Simulation summary

Within DFT-LDA, the (001) surface of α-PbO2-type SnO2 (Pbcn) (7.9 Å film) is found to have an electron affinity of 6.89 eV. In the lab, SnO2 (P42/mnm) shows an electron affinity of 4.8 eV. Within r²SCAN, CoNiSi4 (P4/mmm) is found to have a density of states within about 0.4 eV of the Fermi energy of 0.177 states/eV per atom. Within r²SCAN+D3(BJ), a sheet of gallium(II) sulfide (P-6m2, No. 187) (1L) is found to have an ionization energy of 6.60 eV. Experiment gives GaS (P63/mmc) an ionisation energy of 6.5 eV (ultraviolet photoemission in ultrahigh vacuum). The (110) surface of B2 MgAu (Pm-3m) (6.9 Å film) was studied in PBE+D3 (remark: doubtful: it includes the strain energy of another functional's geometry), where its surface energy equals 1.40 J/m2. IrPd (P4/mmm, No. 123) was studied in r²SCAN, where its volume per atom equals 14.5 Å3/atom. Within MACE-MPA-0 (machine-learned potential), the (001) surface of CoPd (C2/m) (13.1 Å film) is found to have a surface energy of 1.70 J/m2. The (100) face of SnGeO4 (I-4m2, No. 119) (5.8 Å thick) was studied in GGA-PBEsol, where its calculated minimum direct band gap equals 1.489 eV. Within PET-OMat-S (machine-learned potential), the (100) face of BaSrSi4 (I-4m2, No. 119) (9.0 Å thick) is found to have a surface energy of 0.67 J/m2. A sheet of BiAs2SbSe3Te3 was studied in GGA-PBEsol, where its heat of formation equals -0.10 eV/atom. Within PET-MAD-S 1.6 (machine-learned potential), monoclinic zinc diphosphide is found to have a heat of formation of -0.34 eV/atom. As measured, ZnP2 (phase not stated) has a formation enthalpy of -101.7 kJ/mol, or -0.3513 eV/atom (298 K, relative to white phosphorus). A neutral V(Re) center (site 1 of 2) in HfRe2 (P6_3/mmc, No. 194) (36 atoms per supercell) was studied in r²SCAN, where its mean outward displacement of first-shell atoms from the defect site equals -0.080 Å and its displacement d_max of the most displaced host atom equals 0.080 Å. The (100) surface of GaAl4As5 (I-4) (13.5 Å film) was studied in GGA-PBEsol, where its mean distance to the closest neighbouring atom equals 2.478 Å, its film thickness measured between the outermost atomic centers equals 12.49 Å and its separation of the closest pair of atoms equals 2.434 Å. Within GGA-PBEsol, the (100) face of SiWO4 (Cmmm, No. 65) (12.7 Å thick) is found to have a density of states within about 0.2 eV of the Fermi energy of 0.123 states/eV per atom. cubic SrZrO3 (Pm-3m) was studied in SevenNet-l3i5 (machine-learned potential), where its polycrystalline longitudinal sound velocity equals 7.263 km s⁻¹, its transverse sound velocity v_t of the polycrystalline aggregate equals 4.107 km s⁻¹ and its θ_D^el equals 554.1 K. Within GGA-PBEsol, a Sb(Sn) center in Ba2RuSnO6 (P4/mmm, No. 123) (site fraction 1/4) is found to have a unit cell dimension a of 4.017 Å, a cell parameter along the c axis of 8.224 Å, a mean dopant-site bond length (CN = 6) of 1.982 Å and a change in average atomic volume of 0.115 %. Within optB88-vdW, the (010) face of W4Mo (Fmmm, No. 69) (6.7 Å thick) is found to have a density of states within about 0.2 eV of the Fermi energy of 0.938 states/eV per atom.